Calculated properties

PbSi5Ge6 [P3m1, trigonal]; PBEsol (remark: doubtful); average DOS within approximately ±0.4 eV of the Fermi level 0.113 states/eV per atom
CrFeAs2 [P-3m1, trigonal]; MACE-MPA-0 (machine-learned potential) (remark: doubtful: it relaxed to a cell whose proportions differ from the given one's by over 8%; without LO-TO splitting); maximum zone-center phonon frequency (no LO-TO splitting) 225 cm⁻¹
Mn4N [Pm-3m, cubic], +2.4% (111) biaxial strain, out-of-plane dimension fixed; PBEsol (remark: doubtful); computed band gap 0.00 eV
Sn2GeSi7 [Imm2, orthorhombic]; GFN1-xTB (tight binding) (remark: without LO-TO splitting); maximum zone-center phonon frequency (no LO-TO splitting) 460 cm⁻¹
10H-ZnS, initialized in form 1 of P63mc; Stillinger-Weber (force field); average volume per atom 19.7 Å³/atom [experiment: volume = 19.76 Å³/atom (10-layer polytype, diffraction)]
FePdNi2 [R3m, rhombohedral]; PBEsol; net spin moment 1.05 μB per atom
Al2S3 [Cc], on the lattice of Ga2S3; PBEsol; computed band gap 2.78 eV [experiment: unstrained Al2S3 (wurtzite): band gap = 4.1 eV (298 K)]
Fe3PdNi2 [C2/m, monoclinic], biaxial ε∥ = +1%, (001) plane; PET-OMat-S (machine-learned potential); energy relative to the unstrained structure 1.981 meV/atom; avg. in-plane stress (+ = tension) 2.592 GPa